- U4BN4 (Cmcm, no. 63): r2SCAN meta-GGA enthalpy of formation -1.40 eV per atom
- TaCr2 (P63/mmc, no. 194): DFT (PBE) enthalpy of formation -0.11 eV per atom; vs measured: TaCr2 (phase not stated): formation enthalpy -6.45 kcal/mol (298 K)
- LiSrScF6 (P21/c, no. 14): r2SCAN meta-GGA enthalpy of formation -4.00 eV per atom
- bismuth telluride bromide (P3m1, no. 156): optB86b-vdW enthalpy of formation -0.48 eV per atom; vs measured: formation enthalpy -127.2 kJ/mol (298 K, from decomposition vapour pressure data)
- DyRhSi (Pnma, no. 62): DFT (PBE) enthalpy of formation -1.05 eV per atom
- NaZnBi (P4/nmm, no. 129): r2SCAN meta-GGA enthalpy of formation -0.28 eV per atom
- Sr2CrMn2As2O2 (I4/mmm, no. 139): r2SCAN meta-GGA enthalpy of formation -1.68 eV per atom
- CrAcO3 (Pm-3m, no. 221): r2SCAN+U enthalpy of formation -3.20 eV per atom